Computed values

[PET-OMat-S (machine-learned potential)] Ag₂Co₃Ce in No. 191: shear modulus (Hill average) = 45.96 GPa, Young's modulus (Hill average) = 120.9 GPa, elastic constant C11 = 180.4 GPa, elastic constant C12 = 97.00 GPa, elastic constant C13 = 54.38 GPa, elastic constant C33 = 211.9 GPa
[MACE-MPA-0 (machine-learned potential)] Ag₃Ni₂Sr in No. 191, biaxially strained by +1% in the (0001) plane: volume = 19.7 Å³/atom
[mBJ] natrite (soda ash), biaxially strained by +3% in the (001) plane (remark: doubtful): hole mass (harmonic mean over directions) = 5.210 m_e
[MACE-MPA-0 (machine-learned potential)] ordered Ga₀.₅Al₀.₅Sb in No. 156: shear modulus (Hill average) = 25.70 GPa, Young's modulus (Hill average) = 66.03 GPa, elastic constant C11 = 87.13 GPa, elastic constant C12 = 38.02 GPa, elastic constant C13 = 27.48 GPa, elastic constant C33 = 99.04 GPa
[HSE06@PBE] GaLiCs₂H₄F₂ in No. 12, -2% axial strain in the [001] direction: calculated smallest direct gap = 3.622 eV
[PBE] InPtLaSi₂ in No. 25, +2% axial strain in the [100] direction: lattice constant a = 4.462 Å, lattice constant b = 4.494 Å, lattice constant c = 10.33 Å, density = 8.097 g/cm³, mean distance to the nearest neighbour = 2.673 Å, shortest distance from Si to its first shell of neighbours = 2.430 Å
[MACE-MPA-0 (machine-learned potential)] SnHgK₂I₆ in No. 123: lowest optical phonon at the zone centre (negative if imaginary) = -39.45 cm⁻¹
[PBEsol] ordered Hf₀.₄Zr₀.₆O₂ in No. 166: calculated band gap = 3.40 eV
[PBE+D3(BJ)] GaIn₅Sb₆ in No. 6: calculated band gap = 0.00 eV
[HSE06] ordered Ba₀.₅Sr₀.₅TiO₃ in No. 99: calculated smallest direct gap = 3.856 eV [experiment: Ba0.5Sr0.5TiO3 (alloy, Pm-3m): smallest direct gap 3.96 eV (film, optical transmittance)]
[Stillinger-Weber (force field)] Zn2SSe in P3m1, -1% biaxial strain in the (0001) plane: volume = 21.2 Å³/atom
[PBE] MAX-phase GaTa₂C: lattice constant a = 3.122 Å, lattice constant c = 13.63 Å, density = 12.81 g/cm³, mean distance to the nearest neighbour = 2.343 Å, shortest distance from C to its first shell of neighbours = 2.183 Å, longest distance from C to its first shell of neighbours = 2.183 Å [experiment: a = 3.1, c = 13.57 Å (MAX phase), density 13.05 g/cm³ (theoretical density from lattice parameters)]